DFT results

- ZnPt2In (Pmm2), +1% biaxial strain parallel to (010), zero out-of-plane strain: LDA (VWN) theoretical bandgap energy 0.00 eV
- In5NP4 (R3m), +3% uniaxial strain parallel to [0001]: HSE06 theoretical bandgap energy 0.00 eV
- Sc2IrAg (P4/mmm): HSEsol+SOC theoretical bandgap energy 0.00 eV
- tetragonal barium tungstate, applied [110]–[001] shear of +2.4%: HSE06 theoretical bandgap energy 6.41 eV
- AgIrS2 (R-3m), in the unit cell of NaIrS2: CAM-B3LYP theoretical bandgap energy 4.22 eV
- BaZnInGa2 (Imm2): LAK theoretical bandgap energy 0.00 eV
- ScHf4Ti (Amm2), +1.2% isotropic strain within the (100) plane: optB86b-vdW theoretical bandgap energy 0.00 eV
- Ti2Rh2AsP (P-4m2): HSEsol theoretical bandgap energy 1.62 eV
- ZrPdZnIn (Imm2): PBEsol theoretical bandgap energy 0.00 eV
- paramontroseite vanadium dioxide (Pnma), +2.4% biaxial strain parallel to (010), zero out-of-plane strain: r²SCAN theoretical bandgap energy 0.00 eV [experiment: unstrained VO2 (phase not stated): band gap = 0.6 eV (insulating phase)]
- TaZn3 (P4/mmm): HSE06 theoretical bandgap energy 0.00 eV
- PtRh (R-3m): HSE03 theoretical bandgap energy 0.00 eV
- CaGe2AsP (P2/m): optB88-vdW theoretical bandgap energy 0.00 eV
- AuGaSe2 (P4_2/m): DD-PBE0 theoretical bandgap energy 3.38 eV
- AsNO (P3_2), in the unit cell of PNO: DD-RSH-CAM theoretical bandgap energy 5.26 eV
- rutile (titanium dioxide), applied [110]–[001] shear of +3.6%: HSE06 theoretical bandgap energy 3.38 eV [experiment: unstrained TiO2 (rutile, P42/mnm): band gap = 3.0 eV (direct)]
- Ag2Au (Cmcm): HSE06 theoretical bandgap energy 0.00 eV
- Na2Hg2TeSe (C2/m): HSE06 theoretical bandgap energy 1.70 eV
- Ba4BiAs3O10 (P1): HISS theoretical bandgap energy 3.89 eV
- YLaSi2 (Pmc2_1), in the unit cell of CaLaSi2: HSE06 theoretical bandgap energy 0.00 eV
- Ca2AuAg (Fm-3m): HSE06 theoretical bandgap energy 0.00 eV
- TaRhCu2 (I4/mmm): HSE06 theoretical bandgap energy 0.00 eV
- 1T-hafnium diselenide, +1% [0001] uniaxial strain, lateral dimensions fixed: LDA theoretical bandgap energy 0.41 eV [experiment: unstrained HfSe2 (CdI2 type, P-3m1): band gap = 1.13 eV (indirect, optical absorption)]
- CaH4O2BrCl (Cm), on the lattice of SrH4O2BrCl: r²SCAN theoretical bandgap energy 5.20 eV
- CaMgS2 (R-3m): DSH theoretical bandgap energy 4.47 eV
- Al7Sb (P-6m2): LDA theoretical bandgap energy 0.00 eV
- Be2Si2P3Sb (C2), in the unit cell of Be2Si2P3As: HSE06 theoretical bandgap energy 1.18 eV
- SrNbNO2 (P4mm): QSGW theoretical bandgap energy 3.82 eV [experiment: SrNbNO2 (perovskite, I4/mcm): band gap = 1.8 eV (powder, UV-vis diffuse reflectance spectroscopy)]
- Sc3InGa2N6 (P3m1), on the lattice of Sc3InAl2N6: TASK theoretical bandgap energy 1.36 eV
- SnGeSi4 (P3m1), -0.8% uniaxial strain along [0001]: SCAN theoretical bandgap energy 0.00 eV
- Ba2AlGa3O8 (P1): DD-RSH-CAM theoretical bandgap energy 7.05 eV
- YInCO (R-3m): PBEsol theoretical bandgap energy 0.47 eV